* KBePO4 (P63): DFT-r2SCAN atomic volume 12.3 Å³ per atom [observed: KBePO4 (Pna21): volume 12.51 Å³/atom (diffraction)]
* Ti₃Ac₂La₂O₁₂ (#148): DFT-r2SCAN atomic volume 12.6 Å³ per atom
* Rh₃VSm₂Si₄ (#21): a learned potential, on a structure that the potential relaxed and DFT didn't equilibrium volume V0 from ML force field relaxation only (no DFT relaxation) 16.63 Å³ per atom, energy of formation ΔEf from a machine-learned interatomic potential at the geometry optimized with that potential rather than DFT -0.943 eV atom⁻¹, ΔE_MLIP vs. competing phases (MLIP-relaxed, not DFT-relaxed) 52 meV per atom
* CaBa₂F₆ (#71): DFT-r2SCAN enthalpy of formation -4.16 eV atom⁻¹
* Be₃P₂ (#137): DFT-r2SCAN energy relative to the most stable decomposition products -91 meV per atom
* Cr₄Tl₃O₁₂ (#146): r2SCAN+U enthalpy of formation -1.62 eV atom⁻¹
* Ta₄Pb₃O₁₃ (#160): DFT-PBE theoretical density 8.48 g/cm³, energy relative to the most stable decomposition products -19 meV per atom, cohesive energy (E_coh) 6.51 eV atom⁻¹
* Fe₂ZrSi₂ (#139): DFT-PBE atomic volume 13.8 Å³ per atom
* Rb(ClO4)Ne (F-43m), start: r²SCAN: GW (G0W0@r2SCAN) theoretical bandgap energy 9.99 eV
* CsKSe (Imma): DFT-PBE magnetic moment per atom 0.00 Bohr magnetons per atom
* ordered LuI₁.₅Cl₁.₅ (#146): r2SCAN+rVV10 atomic volume 45.9 Å³ per atom
* FeMnLu₂O₆ (#14): DFT-r2SCAN magnetic moment per atom 0.00 Bohr magnetons per atom
* Ni₂Co₃Y (#65): DFT-r2SCAN maximum atomic magnetic moment μ_max 1.87 μB, net magnetization 0.78 T, abs(P(EF)) 65 %, ferromagnetic stabilization energy relative to the lowest competing magnetic order 31 meV per magnetic atom
* Ag₂LaBS₄ (#121): DFT-HSE06 theoretical smallest direct gap 1.02 eV
* La2ThC2 (P-3m1): DFT-PBEsol electrical resistivity of a square nanowire 8 nm wide at 300 K 45.5 micro-ohm cm
* Ba₂P₂S₆ (#166): DFT-HSE06 theoretical smallest direct gap 3.11 eV [observed: Ba2P2S6 (P21/c): band gap 4.3 eV (powder, 295 K, UV-vis diffuse reflectance)]
* FeF₄ (#139): r2SCAN+U maximum atomic magnetic moment μ_max 3.17 μB, net magnetization 0.00 T, ferromagnetic stabilization energy relative to the lowest competing magnetic order -31 meV per magnetic atom
* LaTlO₃ (#11): DFT-HSE06 theoretical bandgap energy 2.58 eV
* Rb3Pt2Sc3S10 (Cm): DFT-r2SCAN theoretical density 4.00 g/cm³, energy relative to the most stable decomposition products 15 meV per atom, cohesive energy (E_coh) 4.54 eV atom⁻¹
* ScLiSiO₄ (#63): DFT-HSE06 theoretical bandgap energy 5.20 eV
* Cs2PdBr2Cl3 (Immm): HSEsol magnetic moment per atom 0.00 Bohr magnetons per atom
* HgCsSbTe₃ (#9): DFT-HSE06 theoretical bandgap energy 0.76 eV
* PbO (R3m): optB86b-vdW atomic volume 18.4 Å³ per atom [observed: PbO (P4/nmm): volume 19.67 Å³/atom (182 K, diffraction)]
* Ba₅O₁₀H₂ (#1): DFT-r2SCAN bulk elastic modulus 59 GPa
* V₃KO₆ (#15): r2SCAN+U maximum atomic magnetic moment μ_max 1.38 μB, net magnetization 0.00 T, ferromagnetic stabilization energy relative to the lowest competing magnetic order -2 meV per magnetic atom
* WCrO₃ (#148): r2SCAN+U atomic volume 10.8 Å³ per atom
* NiK₂Te₂ (#71): r2SCAN+rVV10 O₂ mass uptake (step 1) 1.0 %
* TiZrSc₇ (#40): DFT-PBE enthalpy of formation 0.02 eV atom⁻¹
* CoCrO(AsO4) (C2/c): r2SCAN+U largest altermagnetic band splitting 0.56 eV, mean altermagnetic spin-splitting energy ⟨ΔE⟩ 0.098 eV, stabilization energy of the best altermagnetic state over the best non-altermagnetic state 3.4 meV per magnetic atom
* Ti₃Hf₃Sb₂As (#189): DFT-r2SCAN (remark: the magnetic order is undecided) maximum atomic magnetic moment μ_max 0.22 μB, net magnetization 0.06 T, abs(P(EF)) 44 %, ferromagnetic stabilization energy relative to the lowest competing magnetic order 1.9 meV per magnetic atom
* CuAu-ordered In₀.₅Ga₀.₅Sb: DFT-r2SCAN magnetic moment per atom 0.00 Bohr magnetons per atom
* Li₂SiP₂ (#122): DFT-r2SCAN theoretical density 1.96 g/cm³, cohesive energy (E_coh) 3.50 eV atom⁻¹